Simulation summary

formula	symmetry	theory	result	expt.
cesium aluminum titanium oxide CsAlTiO$_4$	F-43m	r2SCAN	calculated direct band gap 5.11 eV	-
cesium sodium hexacyanoferrate(III)	P2$_1$/c	r2SCAN	volumetric mass density 2.65 g/cm^3; energy relative to competing phases 94 meV/atom; cohesive energy of the solid 5.29 eV/atom	-
Rb2PtI6	Fm-3m	r2SCAN+rVV10	volumetric mass density 5.36 g/cm^3; energy relative to competing phases -56 meV/atom; cohesive energy of the solid 2.74 eV/atom	-
CdPoO$_3$	R-3	r2SCAN+rVV10	G 33 GPa; modulus of elasticity in tension 87 GPa	-
RbFe2P4	I4/mmm	r2SCAN	volumetric mass density 4.27 g/cm^3; energy relative to competing phases 215 meV/atom; cohesive energy of the solid 3.65 eV/atom; density of states at the Fermi level 0.46 per eV per atom	-
nickel iron fluoride NiFe$_2$F$_6$	P1	r2SCAN+U	volumetric mass density 4.12 g/cm^3; energy relative to competing phases 94 meV/atom	-
sodium molybdenum oxide NaMo$_2$O$_4$	P-1	r2SCAN+rVV10	G 51.6 GPa; modulus of elasticity in tension 134 GPa	-
Zn(HSeO$_3$)$_2$·2H$_2$O	P2$_1$/c	r2SCAN+rVV10	volumetric mass density 3.43 g/cm^3; energy relative to competing phases 26 meV/atom; cohesive energy of the solid 3.63 eV/atom	density 3.271 g/cm³ (calculated from lattice parameters, X-ray)
K-Ag-Bi compound K$_2$AgBi	Cmcm	r2SCAN+rVV10	G 9 GPa; modulus of elasticity in tension 24 GPa	-
Os-Zr-Sn compound Os$_2$ZrSn	Fm-3m	HSE06	calculated direct band gap 1.20 eV	-
Os-Mn-Sn compound Os$_2$MnSn	Fm-3m	r2SCAN	calculated band gap E$_g$ 0.00 eV	-
Hf2ZrNi9	P4/mmm	r2SCAN	atomic volume 12.7 Å3/atom	-
cesium osmium oxide Cs$_2$Os$_2$O$_9$	Cm	r2SCAN	calculated band gap E$_g$ 2.09 eV	-
monoclinic LaBiOS$_2$	-	HSE06	calculated band gap E$_g$ 1.25 eV	LaBiOS2 (P4/nmm): optical gap 1.0 eV (from a Tauc plot that assumes a direct transition, at an unstated temperature, by diffuse reflectance, on a powder)
potassium nickel oxide KNi$_4$O$_8$	P2/m	r2SCAN+U	formation energy -0.98 eV/atom	-
hafnium(IV) nitride	Pnma	r2SCAN	formation energy -1.80 eV/atom	-
quartz-type gallium phosphate	-	r2SCAN	atomic volume 12.8 Å3/atom	volume 12.60 Å³/atom (173 K, diffraction)
barium samarium copper sulfide BaSmCuS$_3$	Cmcm	HSE06	formation energy -1.92 eV/atom	-
PbMgGe$_2$O$_6$	C2/m	r2SCAN+rVV10	G 61 GPa; modulus of elasticity in tension 155 GPa	-
In2PaF7	C2/c	HSE06	calculated band gap E$_g$ 2.72 eV	-
magnesium copper aluminum silicide Mg$_6$Cu$_7$Al$_3$Si$_2$	C2/m	r2SCAN	net spin moment 0.00 μ_B/atom	-
LaCeSb	I4/mmm	r2SCAN	atomic volume 31.8 Å3/atom	-
potassium zinc nitride KZnN	P4/nmm	r2SCAN+rVV10	net spin moment 0.00 μ_B/atom	-
cryolite-type sodium hexafluoroferrate	-	r2SCAN	atomic volume 12.3 Å3/atom	Na3FeF6 (P21): volume 12.60 Å³/atom (diffraction)